## CaPb2IrO6 [P21/c]
r2SCAN results
average volume per atom: 13.9 Å³ per atom

## Ca3La2N3 [I4/mmm]
r2SCAN results
average volume per atom: 22.5 Å³ per atom

## PdBr2 [Pnnm]
r2SCAN+rVV10 results
average volume per atom: 26.4 Å³ per atom
experimental value: PdBr2 (C2/c): volume = 27.39 Å³/atom (diffraction)

## SbI3 (antimony(III) iodide) [P63/mmc]
HSE06+D3 results
average volume per atom: 44.1 Å³ per atom
experimental value: SbI3 (R-3): volume = 42.20 Å³/atom (diffraction)

## Fe4RuRh3 [Im-3m]
r2SCAN results
average volume per atom: 13.4 Å³ per atom

## β-BaZr(PO4)2
r2SCAN results
average volume per atom: 15.2 Å³ per atom

## Ba2AsP5 [Cm]
r2SCAN results
average volume per atom: 25.2 Å³ per atom

## CoNiPt2 [P4/mmm]
r2SCAN results
average volume per atom: 13.3 Å³ per atom

## Mn2Fe2PdZn [Cm]
r2SCAN results
average volume per atom: 13.4 Å³ per atom

## LaPS [Pnma]
r2SCAN results
average volume per atom: 23.4 Å³ per atom

## U4ZrC3 [R-3m]
PBE results
average volume per atom: 15.3 Å³ per atom

## LiClO4 [I41/amd]
rev-vdW-DF2 results
average volume per atom: 11.9 Å³ per atom
experimental value: LiClO4 (Pnma): volume = 11.91 Å³/atom (173 K, diffraction)

## Cs2CaICl3 [Cmcm]
r2SCAN+rVV10 results
average volume per atom: 37.5 Å³ per atom

## Cs5I4Br [P4/mmm]
r2SCAN+rVV10 results
average volume per atom: 45.0 Å³ per atom

## SbICl2 [P-1]
r2SCAN+rVV10 results
average volume per atom: 34.8 Å³ per atom

## YIr2P2 [P3121]
r2SCAN results
average volume per atom: 17.8 Å³ per atom

## K3LaTe6 [R-3c]
r2SCAN+rVV10 results
average volume per atom: 39.1 Å³ per atom

## inverse spinel NFO [Imma]
PBE+U results
average volume per atom: 10.8 Å³ per atom

## Sc3CoSi3 [C2/m]
r2SCAN results
average volume per atom: 16.6 Å³ per atom

## SrHo5IO12 [P1]
PBE results
average volume per atom: 14.2 Å³ per atom

## CuMn2Sb2O6(OH)4 [P21/c]
PBE0 results
average volume per atom: 9.6 Å³ per atom

## RuO(PO4) [C2/c]
r2SCAN results
average volume per atom: 12.1 Å³ per atom

## BS (boron monosulfide) [R-3m]
PBE results
average volume per atom: 16.5 Å³ per atom

## LaNi2ZnSi [I4mm]
r2SCAN results
average volume per atom: 16.9 Å³ per atom